At the PBEsol+SOC level, UPtP2 [P4/nmm] shows a calculated VBM–CBM gap of 0.0 eV.
At the DFT-PBEsol level, Zr$_3$Cr$_2$C$_2$N$_3$ [R3m] shows a ΔH$_f$ of -0.9 eV/atom.
At the DFT (r2SCAN) level, LaAuO$_3$ [Pm$\bar{3}$m] shows a N(E) within ~0.2 eV of E$_F$ of 0.148 states/eV per atom.
According to DFT (r2SCAN), HgZnSSe [P6$_3$mc] has a harmonic average of the effective mass of holes over crystal directions of 0.192 mₑ.
At the DFT-PBEsol level, Ta$_3$W$_3$Mo$_2$ [Immm] (-1.2% uniaxial strain along [001]) shows a N(E) within ~0.2 eV of E$_F$ of 0.468 states/eV per atom, an E(ε) − E(0) of 2.196 meV/atom and a uniaxial normal stress (compression negative) of -3.618 GPa.
At the HSE06@PBE level, ordered Sn$_{0.25}$Si$_{0.75}$O$_2$ [C2] (+1.5% biaxial strain in the (001) plane) shows a calculated min. direct gap of 5.447 eV.
At the hybrid DFT (HSE06) level, Ag4CuAuNb2Te8 [I-4m2] shows a V/N of 32 A^3/atom.
At the vdW-DF-cx level, In$_2$Ge [Fm$\bar{3}$m] (remark: doubtful) shows a N(E) within ~0.2 eV of E$_F$ of 0.234 states/eV per atom.
According to PET-OMat-S (machine-learned potential), Ti3Rh6MnFe2 [C2/m] (remark: not the ground state) has a V/N of 14 A^3/atom.
At the PBEsol+SOC level, Sr$_2$CuFeO$_3$Se [P4/nmm] shows a magnetization M of 0.5 μ_B/atom.
According to DFT (r2SCAN), Zr$_5$Ge$_3$ [P6$_3$/mcm] (at 6 GPa) has an a-axis lattice constant of 7.973 Å, a lattice constant c of 5.525 Å, a mass per unit volume of 7.359 g/cm^3, an average nearest-neighbor distance of 2.734 Å, a distance from zirconium to the closest atom in its first coordination shell of 2.724 Å and a d$_{max}$ from Zr to its first coordination shell of 3.488 Å. Experiment gives Zr5Ge3 (Mn5Si3 type, P63/mcm) at ambient pressure a density of 7.29 g/cm³ (x-ray density). Experiment gives Zr5Ge3 (P63/mcm) at ambient pressure a = 7.99 Å.
According to PET-MAD-S 1.6 (machine-learned potential), MnZr$_3$O [Cmcm] (remark: without LO-TO splitting) has a highest optical phonon frequency at Γ of 415 cm-1.
At the DFT (r2SCAN) level, In$_5$Sn$_2$ [C2/m] (+0.5% uniaxial strain along [100]) shows a V/N of 27 A^3/atom.
According to DFT (LDA), Cs2AgBiBr6 [Fm-3m] has a conduction-band effective mass of 0.27 mₑ.
At the DFT-PBEsol level, V$_7$Ir [I4/mmm] shows a ΔH$_f$ of -0.3 eV/atom.
According to HSE06+D3, LaFAt$_2$ [R3m] has a calculated VBM–CBM gap of 3.1 eV.
At the MACE-MPA-0 (machine-learned potential) level, NiTaF$_6$ [P4/mmm] (P4/mmm order with 67% unlike pairs) shows a relative energy E$_{rel}$ (reference: Fm$\bar{3}$m ordering) of 70.71 meV/atom.
According to evGW0@r2SCAN, BaLi2GeSSe3 [P1] has a calculated VBM–CBM gap of 3.3 eV.
At the DFT (r2SCAN) level, CaO [Pm$\bar{3}$m] shows a V/N of 12 A^3/atom. Experiment gives CaO (Fm-3m) a volume of 13.92 Å³/atom (298 K, diffraction).
According to DFT (LDA), TiHfCN [R3m] has a V/N of 11 A^3/atom.
According to hybrid DFT (HSE06), Nb$_2$Ir$_2$GaBi [I$\bar{4}$2d] (remark: doubtful) has a conduction-band effective mass of 0.28 mₑ.
According to WC, RbMgLiTe2 [I-4m2] has a conduction-band effective mass of 0.20 mₑ.
At the DFT (r2SCAN) level, HfZnBi [I4/mmm] shows an a-axis lattice constant of 4.341 Å, a lattice constant c of 14.22 Å, a mass per unit volume of 11.23 g/cm^3, an average nearest-neighbor distance of 2.912 Å, a distance from hafnium to the closest atom in its first coordination shell of 2.905 Å and a d$_{max}$ from Hf to its first coordination shell of 3.129 Å.
According to rev-vdW-DF2, La2GeCl2 [R-3m] (remark: doubtful) has a harmonic average of the effective mass of holes over crystal directions of 0.823 mₑ.